First-principles data

Compound  Space group  Case  Functional  Remark  Result  experiment
Cu3Ni  P-6m2  -  GGA-PBEsol  -  second-order elastic constant C$_{13}$ 105.0 GPa; second-order elastic constant C$_{33}$ 320.2 GPa; second-order elastic constant C$_{44}$ 51.03 GPa; ν$_H$ 0.337; longitudinal wave velocity of the polycrystalline aggregate 5.363 km s⁻¹; polycrystalline transverse sound velocity 2.661 km s⁻¹  -
trigonal HgZn$_2$S$_2$Te  P3m1, No. 156  -  PET-OMAD-S (machine-learned potential)  -  B$_0$ 59 GPa  -
tetragonal MoCoRhCu  I$\bar{4}$m2, No. 119  -  GGA-PBEsol  -  resistivity ρ at 300 K 26.7 μΩ-cm  -
C15 ZrMo$_2$  Fd$\bar{3}$m, No. 227  +1.2% isotropic strain within the (001) plane  EAM (force field)  -  E$_{strain}$ 5.686 meV/atom; average of the two in-plane principal stresses (tension taken as positive) 4.156 GPa  -
sodium chloride (NaCl)  -  uniaxially strained by -0.8% along [110]  PBE+D3(BJ)  -  atomic volume 22.0 A^3/atom  unstrained NaCl (Fm-3m): volume 22.42 Å³/atom (295 K, diffraction)
NaNCO  R3m  +0.5% biaxial strain in the (0001) plane  r²SCAN  -  conduction-band effective mass 0.63 m_0  -
CaC2-type lanthanum dicarbide  -  ε$_{biax}$ = +2.4% in the (001) plane, all other strains zero  PET-OMat-S (machine-learned potential)  -  E$_{strain}$ 11.21 meV/atom; average of the two in-plane principal stresses (tension taken as positive) 4.048 GPa  -
cubic LaZn  Pm$\bar{3}$m, No. 221  -1.5% isotropic strain within the (110) plane  PET-OMat-S (machine-learned potential)  without LO-TO splitting  highest-frequency Γ mode without LO–TO splitting 124 cm⁻¹  -
AuIn2  Fm-3m  +0.8% biaxial strain in the (001) plane  LDA  -  calculated band-gap energy 0.00 eV  unstrained AuIn2 (Fm-3m): band gap 0 eV (a metal, no gap)
NaCl-type lanthanum monotelluride  -  -  GGA-PBEsol  -  atomic volume 32.6 A^3/atom  volume 33.22 Å³/atom (diffraction)
CaMoO4  I41/amd  -  GGA-PBEsol  -  atomic volume 14.8 A^3/atom  CaMoO4 (I41/a): volume 12.99 Å³/atom (298 K, diffraction)
ZrRuN  P4/nmm  on the lattice of ZrWN  GGA-PBE  -  mean density of states in a window of roughly ±0.2 eV centred on E$_F$ 0.793 states/eV per atom; spin polarization around the Fermi energy 6.04 %; maximum local spin moment 0.471 μ_B  -